| Compound | Space group | System | Functional | Remark | Calculated VBM–CBM gap [eV] | measured |
|---|---|---|---|---|---|---|
| orthorhombic KBiHf2O6 | Pmm2, orthorhombic | - | BLYP | - | 3.05 | - |
| rhombohedral Co2Ni2Cu | R3m, rhombohedral | (0001) plane strained biaxially by +1.5%, remaining dimensions unchanged | PBE | - | 0.00 | - |
| wurtzite GaSb | - | +3.6% isotropic strain within the (0001) plane | HSEsol | doubtful: the step to a band edge, which was taken from another method's bands, may not hold here | 0.00 | GaSb (P63mc): band gap = 0.84 eV (nanostructure, monochromated valence EELS onset) |
| trigonal NaAgB2H8 | P3m1, trigonal | - | rSCAN | - | 3.77 | - |
| cubic KBr | Fm-3m, cubic | with the lattice vectors of KI | LDA | - | 3.82 | unstrained KBr (Fm-3m): band gap = 7.4 eV |
| rhombohedral ordered ScGa0.5Al0.5S3 | R3, rhombohedral | [0001] axis strained uniaxially by +1% | B3LYP | - | 2.95 | - |
| Na2AgCuO4 | Amm2 | +1% biaxial strain in the (100) plane | PBE | - | 0.31 | - |
| tetragonal ordered Hf0.5Zr0.5Se2 | P-4m2, tetragonal | - | GW (G₀W₀@PBE) | - | 0.77 | - |
| trigonal LaYO3 | P3m1, trigonal | - | GW (G₀W₀@PBE) | - | 5.68 | - |
| cubic AgI | F-43m, cubic | (001) plane strained biaxially by +3%, remaining dimensions unchanged | HSE06 | - | 2.49 | unstrained AgI (zincblende, F-43m): band gap = 2.8 eV |
| trigonal ordered HfS1.2Se0.8 | P3m1, trigonal | +2% isotropic strain within the (0001) plane | r2SCAN+rVV10 | - | 0.80 | unstrained HfS1.2Se0.8 (alloy, CdI2-type layered hexagonal, P-3m1): band gap = 1.66 eV (300 K, optical absorption) |
| rhombohedral AgCrSe2 | R-3m, rhombohedral | - | LDA | - | 0.00 | AgCrSe2 (ordered layered phase, R3m): band gap = 0.5 eV (single crystal, optical conductivity from reflectivity) |
| HfPtSi | F-43m | +1% uniaxial strain along [001] | GW (G₀W₀@PBE) | - | 1.58 | - |
| α-NaS | P-62m | - | PBE+D4 | - | 0.75 | - |
| tetragonal In2BAlN4 | I-4, tetragonal | +2% isotropic strain within the (001) plane | r2SCAN | - | 1.64 | - |
| hexagonal NbMoS4 | P-6m2, hexagonal | [11-20] axis strained uniaxially by +1.5% | PBE+D3(BJ) | - | 0.00 | - |
| WS2 | P63/mmc | - | HSE06@PBE | - | 1.34 | band gap = 1.35 eV (2H, bulk) |
| CdF2 | - | sheet | PBE+D3(BJ) | - | 3.84 | - |
| cubic LiIn | Pm-3m, cubic | - | PBEsol | - | 0.00 | - |
| Hf2ZrTiO8 | P-42m | - | r2SCAN | - | 3.93 | - |
| trigonal Cd6S5Se | P3m1, trigonal | - | HSE06@PBE | - | 1.61 | - |
| orthorhombic Ta2VC3 | Immm, orthorhombic | +2.4% isotropic strain within the (100) plane | LDA (VWN) | - | 0.00 | - |
| orthorhombic TiVO4 | Cmmm, orthorhombic | [001] axis strained uniaxially by +4.5% | optB88-vdW | - | 0.00 | - |
| Ca2Ag3Ga3 | Pm | -1.5% biaxial strain in the (010) plane | PBEsol | - | 0.00 | - |